When WMo₂CrN₄ (P3m1) (-3% strain applied along the [0001] axis) is calculated with PBEsol, the electronic DOS in a window of about ±0.2 eV centered on the Fermi energy is 0.506 states/eV per atom, the strain energy is 20.19 meV per atom and the axial stress under uniaxial loading (tensile positive) is -22.64 GPa.
We ran LDA (VWN) on ScTaS₂Te₂ (P3m1) and found that its electronic DOS in a window of about ±0.2 eV centered on the Fermi energy is 0.674 states/eV per atom.
When MnRhPdSn (F4̄3m) (P = 15 GPa) is calculated with PBE, the electronic DOS in a window of about ±0.2 eV centered on the Fermi energy is 0.615 states/eV per atom, the Fermi-surface average of v_F is 4.857 10⁵ m/s, the spin polarization near E_F is -23.55 % and the largest local spin magnetic moment μ_spin is 3.694 Bohr magnetons.
We ran r2SCAN+rVV10 on TiCoNi₂Al₂ (Amm2) and found that its electronic DOS in a window of about ±0.2 eV centered on the Fermi energy is 0.596 states/eV per atom.
When HfMoCN (P3m1) (under biaxial strain of -1.2% in the (0001) plane) is calculated with optB86b-vdW, the electronic DOS in a window of about ±0.2 eV centered on the Fermi energy is 0.794 states/eV per atom and the Fermi-surface average of v_F is 2.876 10⁵ m/s.
We ran r2SCAN on PbGe₂C (P3m1) (P = 1 GPa) and found that its electronic DOS in a window of about ±0.2 eV centered on the Fermi energy is 0.458 states/eV per atom.
We ran RPBE on ordered NiSi₀.₇₅Ge₀.₂₅ (Pm) (-2.25% biaxial strain in (010), no Poisson relaxation) and found that its electronic DOS in a window of about ±0.2 eV centered on the Fermi energy is 0.269 states/eV per atom.
When face-centered cubic Pd (P = 4.5 GPa) is calculated with PBE, the electronic DOS in a window of about ±0.2 eV centered on the Fermi energy is 2.206 states/eV per atom and the Fermi-surface average of v_F is 2.848 10⁵ m/s.
When NbWS₂Se₂ (P6̄m2) (under biaxial strain of +3% in the (0001) plane) is calculated with PBE+D3(BJ), the electronic DOS in a window of about ±0.2 eV centered on the Fermi energy is 0.454 states/eV per atom, the strain energy is 23.22 meV per atom and the mean in-plane stress (negative in compression) is 6.426 GPa.
When Ga₂NAs (R3m) (+2.25% shear deformation between [112̄0] and [0001]) is calculated with PBEsol, the electronic DOS in a window of about ±0.2 eV centered on the Fermi energy is 0.141 states/eV per atom, the strain energy is 1.064 meV per atom and the τ_shear is 0.888 GPa.
We ran PBEsol on ordered Ti₀.₅Zr₀.₅N (P4/mmm) and found that its electronic DOS in a window of about ±0.2 eV centered on the Fermi energy is 0.412 states/eV per atom, its Fermi-surface average of v_F is 7.319 10⁵ m/s, its Voigt–Reuss–Hill shear modulus is 176.7 GPa, its Young's modulus (Voigt–Reuss–Hill average) is 436.9 GPa, its elastic stiffness coefficient c11 is 497.5 GPa and its elastic stiffness coefficient c12 is 206.5 GPa.
When MnIrGa₂ (P4/mmm) is calculated with PBEsol, the electronic DOS in a window of about ±0.2 eV centered on the Fermi energy is 0.387 states/eV per atom, the Fermi-surface average of v_F is 5.626 10⁵ m/s, the spin polarization near E_F is -12.64 % and the largest local spin magnetic moment μ_spin is 2.393 Bohr magnetons.
We ran r2SCAN on Ag (Fm-3m) and found that its electronic DOS in a window of about ±0.2 eV centered on the Fermi energy is 0.250 states/eV per atom and its Fermi-surface average of v_F is 14.97 10⁵ m/s.
When Ag₃Sb (P6̄m2) (under biaxial strain of -1% in the (0001) plane) is calculated with AM05 (remark: doubtful), the electronic DOS in a window of about ±0.2 eV centered on the Fermi energy is 0.326 states/eV per atom and the Fermi-surface average of v_F is 10.14 10⁵ m/s.
When a nanosheet of CoNiO₄ (+2% uniaxial strain along the shortest lattice vector, other dimensions fixed) is calculated with PBEsol, the electronic DOS in a window of about ±0.2 eV centered on the Fermi energy is 0.439 states/eV per atom, the spin polarization near E_F is -90.87 %, the largest local spin magnetic moment μ_spin is 0.729 Bohr magnetons, the strain energy is 4.243 meV per atom and the uniaxial membrane stress (negative in compression) is 2.958 N/m.
We ran PBE on Ta (Im3̄m) and found that its electronic DOS in a window of about ±0.2 eV centered on the Fermi energy is 1.305 states/eV per atom and its Fermi-surface average of v_F is 6.113 10⁵ m/s.
When PbCdS₂ (P4/mmm) (lattice parameters set to SnCdS₂ values) is calculated with LDA, the electronic DOS in a window of about ±0.2 eV centered on the Fermi energy is 0.156 states/eV per atom and the Fermi-surface average of v_F is 7.073 10⁵ m/s.
We ran WC on NbWMoSi6 (Fmm2) and found that its electronic DOS in a window of about ±0.2 eV centered on the Fermi energy is 0.290 states/eV per atom.
When Mn₂Co₃Pt₃ (P4̄m2) is calculated with RPBE, the electronic DOS in a window of about ±0.2 eV centered on the Fermi energy is 1.288 states/eV per atom, the spin polarization near E_F is -18.91 % and the largest local spin magnetic moment μ_spin is 3.425 Bohr magnetons.
When CoNi₃SiGe₃ (Pm) (+4.5% shear deformation between [100] and [010]) is calculated with PBEsol, the electronic DOS in a window of about ±0.2 eV centered on the Fermi energy is 0.302 states/eV per atom, the strain energy is 10.49 meV per atom and the τ_shear is 5.887 GPa.
We ran MS2 on Cu₂Al₃ (Immm) and found that its electronic DOS in a window of about ±0.2 eV centered on the Fermi energy is 0.346 states/eV per atom.
When NiPt (R3̄m) (-1.2% strain applied along the [0001] axis) is calculated with PBEsol, the electronic DOS in a window of about ±0.2 eV centered on the Fermi energy is 1.466 states/eV per atom, the Fermi-surface average of v_F is 3.328 10⁵ m/s, the spin polarization near E_F is -61.46 %, the largest local spin magnetic moment μ_spin is 0.765 Bohr magnetons, the strain energy is 2.052 meV per atom and the axial stress under uniaxial loading (tensile positive) is -4.183 GPa. As measured, unstrained Ni0.5Pt0.5 (alloy, Fm-3m) has an ordered moment of 0.28 μB (for Ni, magnetic diffuse neutron scattering).
We ran optB88-vdW on FeNiB₂ (Pmn2₁) (remark: doubtful) and found that its electronic DOS in a window of about ±0.2 eV centered on the Fermi energy is 0.343 states/eV per atom.
When ZrSnS₂Se₂ (Cm) (under biaxial strain of +2.4% in the (100) plane) is calculated with r2SCAN+rVV10, the electronic DOS in a window of about ±0.2 eV centered on the Fermi energy is 0.096 states/eV per atom.
We ran r2SCAN on a sheet of WPtS4 and found that its electronic DOS in a window of about ±0.2 eV centered on the Fermi energy is 0.426 states/eV per atom.
We ran PBEsol on Hf₂RuNb₂N₅ (R3m) (remark: doubtful) and found that its electronic DOS in a window of about ±0.2 eV centered on the Fermi energy is 0.264 states/eV per atom.
We ran r2SCAN+rVV10 on HfPd₂Te₄Se₂ (P3m1) and found that its electronic DOS in a window of about ±0.2 eV centered on the Fermi energy is 0.442 states/eV per atom.
When face-centered cubic Rh (P = 10 GPa) is calculated with r2SCAN, the electronic DOS in a window of about ±0.2 eV centered on the Fermi energy is 1.207 states/eV per atom and the Fermi-surface average of v_F is 6.545 10⁵ m/s.
We ran AM05 on VW3 (Cmmm) (+2.4% biaxial strain in the (010) plane, other dimensions held) and found that its electronic DOS in a window of about ±0.2 eV centered on the Fermi energy is 0.509 states/eV per atom, its Fermi-surface average of v_F is 5.613 10⁵ m/s, its strain energy is 33.93 meV per atom and its mean in-plane stress (negative in compression) is 14.16 GPa.
We ran r2SCAN on Ga₂Al₂N₂AsP (P2) (remark: doubtful) and found that its electronic DOS in a window of about ±0.2 eV centered on the Fermi energy is 0.057 states/eV per atom.
We ran LDA on rock-salt ScN (under biaxial strain of +2.4% in the (001) plane) and found that its electronic DOS in a window of about ±0.2 eV centered on the Fermi energy is 0.028 states/eV per atom.
When a nanosheet of NbS₂ (lattice parameters set to MoS₂ values) is calculated with LDA, the electronic DOS in a window of about ±0.2 eV centered on the Fermi energy is 0.814 states/eV per atom.